crystal  symmetry  system  functional  volume per atom [Å³ per atom]  measured
Nb₂Ni₄Al₃Ge₃  I4/mmm, no. 139  -  HISS  13  -
PtTe  R3m, no. 160  -  DFT (r2SCAN)  23  PtTe (P63/mmc): volume = 19.93 Å³/atom (diffraction)
Ta₆BSi₂  P6̄2m, no. 189  -  r²SCAN+rVV10  15  -
HfFeGa5  P4/mmm  -  hybrid DFT (HSE06)  16  -
anatase (titanium dioxide)  -  -  DFT (LDA)  11  volume = 12.01 Å³/atom (diffraction)
MgAg₂SnS₄  P4̄2m, no. 111  -3% (001) biaxial strain  SOGGA  23  -
Sc2Co  I4/mcm  -  HSE03  19  volume = 19.04 Å³/atom (diffraction)
BaRhIrSn₂  I4̄m2, no. 119  -  DFT (PBEsol)  23  -
InSbGeTe₄  R3m, no. 160  -2% (0001) biaxial strain  rVV10  31  -
WPtCu  P4/nmm, no. 129  -  PET-OMat-S (machine-learned potential)  14  -
Ti4V2CN5  P3m1  -  PET-OMAD-S (machine-learned potential)  9  -
BaRaCaTeO₆  F4̄3m, no. 216  -  r²SCAN+D3(BJ)  15  -
Sr₃Ag₂Mg₂P₄  P3̄m1, no. 164  -  CAM-B3LYP  24  -
Cu₅PdSn₂  I4/mmm, no. 139  -  DFT (PBEsol)  14  -
Sn₂Pb₃Se₂Te₃  R3m, no. 160  under uniaxial strain of -0.8% in the [11̄00] direction  hybrid DFT (HSE06)  31  -
SrPtGe₃  I4mm, no. 107  at a pressure of 5 GPa  DFT (r2SCAN)  20  -